DFT results

formula & symmetry & system & measured & method & remark & calculated smallest direct gap [eV] \\
\hline
SnGeSTe & R3m, No. 160 & (0001) biaxial strain, ε = -1.2% & - & B3LYP & doubtful: the step to a band edge, which was taken from another method's bands, may not hold here & 0.944 \\
Ge$_{5}$Si$_{3}$ & R3m, No. 160 & +2.25% uniaxial deformation along [0001], cell otherwise fixed & - & LAK & - & 1.156 \\
Na2Te & P63/mmc & - & - & DFT-PBE & - & 0.922 \\
BiSbSeTe$_{2}$ & Pm, No. 6 & +4.5% shear deformation between [010] and [100] & - & PBE+D3(BJ) & doubtful: the gap is so narrow that the bands may be crossed or inverted & 0.104 \\
MoSeTe & P63mc & - & - & HSE06@PBE & - & 1.775 \\
KNO$_{3}$ & R3m, No. 160 & +3% uniaxial deformation along [1$\bar{1}$00], cell otherwise fixed & - & DFT (LDA) & doubtful: it relaxed to a cell whose proportions differ from the given one's by over 8% & 2.702 \\
cubic SrTiO$_{3}$ & - & - & smallest direct gap = 3.85 eV (spectroscopic ellipsometry at room temperature) & DFT-PBE & - & 2.202 \\
HgBr & I4/mmm, No. 139 & - & - & r²SCAN+rVV10 & - & 2.856 \\
Mo$_{2}$SSe$_{3}$ & - & freestanding sheet & - & HSE06@PBE & - & 2.106 \\
GaB2N2P & P3m1 & at 5 GPa & - & DFT (LDA) & - & 1.435 \\
hexagonal BaTiO3 & P63/mmc & +2% uniaxial strain along [0001] & unstrained BaTiO3 (P4mm): smallest direct gap = 3.05 eV (298 K, optical absorption) & DFT-HSE06 & - & 3.325 \\
SnSiO$_{4}$ & Cmmm, No. 65 & (001) biaxial strain, ε = -2% & - & HSE06@PBE & - & 4.400 \\
Ba2ZrSnO6 & P4/mmm & +1% uniaxial strain along [100] & unstrained BaZr0.5Sn0.5O3 (alloy, Pm-3m): band gap = 4.2 eV (UV-vis diffuse reflectance at room temperature) & HSE06@PBE & - & 4.229 \\
CsPbBr3 & I4/mcm & - & - & DFT (LDA) & - & 1.744 \\
Zn4Sn2SiGeN8 & P1 & -2% biaxial strain in the (001) plane & - & PBE0@PBE & - & 3.201 \\
Ga$_{3}$Al$_{5}$As$_{8}$ & P3m1, No. 156 & ordered P3m1 structure with 25% unlike-atom pairs & - & HSE06@PBE & - & 1.776 \\
Si5GeN8 & Cc & +2.25% shear strain between [001] and [010] & - & HSE06@PBE & - & 5.703 \\
PbSnSSe & Amm2 & +0.8% uniaxial strain along [100] & - & rev-vdW-DF2 & - & 0.689 \\
MgAl$_{2}$O$_{4}$ & Imma, No. 74 & (010) biaxial strain, ε = -1.2% & - & PBE0@PBE & - & 7.197 \\
α-SnO & P4/nmm & - & smallest direct gap = 2.27 eV & WC & - & 1.949 \\
InGaO$_{3}$ & R32, No. 155 & - & InGaO3 (β-Ga2O3 type, C2/m): band gap = 3.3 eV (approximate) & r²SCAN+D4 & - & 2.246 \\
MgCdS$_{2}$ & P3m1, No. 156 & +3% [11$\bar{2}$0] uniaxial strain & - & BLYP & - & 1.738 \\
ZrSiO4 & Cmmm & - & - & DFT-r2SCAN & - & 2.031 \\
In$_{2}$S$_{3}$ & Cc, No. 9 & - & In2S3 (β, I41/amd): smallest direct gap = 2.03 eV (300 K, optical) & DFT-r2SCAN & - & 1.484 \\
Sb$_{3}$In$_{2}$GaSe$_{6}$Te$_{3}$ & - & freestanding sheet & - & DFT-PBE & - & 0.780 \\
MgZn$_{4}$S$_{5}$ & R3m, No. 160 & +3% biaxial strain parallel to (0001), zero out-of-plane strain & - & DFT-PBEsol & - & 1.916 \\
Ga2AlAs3 & P63mc & - & - & HSE06@PBE & - & 1.501 \\
GeSi2O6 & C222 & at 3 GPa & - & DFT (LDA) & - & 4.671 \\
Sc$_{2}$GaAlO$_{6}$ & P$\bar{6}$m2, No. 187 & - & - & DFT-PBE & - & 3.209 \\
YAlO$_{3}$ & Imma, No. 74 & - & - & DFT-PBE & - & 4.433 \\
InS & - & freestanding sheet & - & DFT-r2SCAN & - & 2.462 \\
rocksalt BaO & Fm$\bar{3}$m, No. 225 & pressurized to 1 GPa & BaO (NaCl type, Fm-3m) at ambient pressure: smallest direct gap = 3.98 eV (single crystal, 2 K, direct gap at X point) & DFT-PBEsol & - & 1.805 \\